Simulation summary

Si2CN4 in Aea2, No. 41, +0.5% biaxial strain parallel to (001) | r²SCAN | lattice constant a: 5.495 Å | b lattice parameter: 13.99 Å | lattice parameter c: 4.840 Å | density: 2.216 g/cc | mean nearest-neighbour distance: 1.493 Å | shortest Si–X distance (X in the first shell): 1.696 Å [measured: Si2CN4 (Aea2): a = 5.44, b = 13.58, c = 4.81 Å (powder, diffraction, on the paper's own axes)]
Ga3Al2P4Sb in R3m | r²SCAN | lattice constant a: 3.957 Å | lattice parameter c: 48.55 Å | density: 3.850 g/cc | mean nearest-neighbour distance: 2.387 Å
BaYAgSSe2 in Cmcm, No. 63 | PBEsol | lattice constant a: 4.170 Å | b lattice parameter: 13.81 Å | lattice parameter c: 10.34 Å | density: 5.848 g/cc | mean nearest-neighbour distance: 2.682 Å | average nearest-neighbor distance around Se (CN = 3): 2.789 Å
CaMgTe2 in R-3m, No. 166, -2.4% biaxial strain parallel to (0001) | r²SCAN | lattice constant a: 4.251 Å | lattice parameter c: 21.78 Å | density: 4.670 g/cc | mean nearest-neighbour distance: 3.011 Å | shortest Te–X distance (X in the first shell): 2.966 Å | maximum first-shell bond length around tellurium: 3.144 Å
LuHAt2 in P6_3/mmc, No. 194 | rVV10 | lattice constant a: 4.019 Å | lattice parameter c: 15.88 Å | density: 8.909 g/cc | mean nearest-neighbour distance: 2.762 Å
LiSr2AsO in P4/mmm, No. 123 | HSE06 | lattice constant a: 5.021 Å | lattice parameter c: 4.190 Å | density: 4.294 g/cc | mean nearest-neighbour distance: 2.496 Å
HfS3 in P2_1/m, No. 11, ε_[100] = +2%, uniaxial | HSE06+D3 | lattice constant a: 5.181 Å | b lattice parameter: 3.569 Å | lattice parameter c: 9.097 Å | density: 5.463 g/cc | mean nearest-neighbour distance: 2.310 Å | shortest S–X distance (X in the first shell): 2.057 Å [measured: HfS3 (P21/m): a = 5.092, b = 3.595, c = 8.967 Å (diffraction, on the paper's own axes); unstrained HfS3 (P21/m): density = 5.7 g/cm³]
SrBi2Al2O7 in R32, No. 155 | r²SCAN | lattice constant a: 5.433 Å | lattice parameter c: 23.37 Å | density: 5.600 g/cc | mean nearest-neighbour distance: 1.878 Å
fluorite-type PtAl2 in Fm-3m | r²SCAN | lattice constant a: 5.899 Å | density: 8.059 g/cc | mean nearest-neighbour distance: 2.554 Å | average nearest-neighbor distance around Pt (CN = 8): 2.554 Å [measured: a = 5.91 Å (fluorite, 298 K), density = 7.963 g/cm³ (X-ray)]
SrH2PbO2BrCl in Cm, No. 8, ε_[100] = +1%, uniaxial | r²SCAN | lattice constant a: 11.56 Å | b lattice parameter: 4.015 Å | lattice parameter c: 7.309 Å | density: 4.891 g/cc | mean nearest-neighbour distance: 1.779 Å | shortest Sr–X distance (X in the first shell): 2.486 Å
ZnSiN2 in R-3m, No. 166 | r²SCAN | lattice constant a: 2.821 Å | lattice parameter c: 14.91 Å | density: 5.889 g/cc | mean nearest-neighbour distance: 1.986 Å
Pt6AuSb in Fm-3m, No. 225 | r²SCAN | lattice constant a: 8.028 Å | density: 19.12 g/cc | mean nearest-neighbour distance: 2.838 Å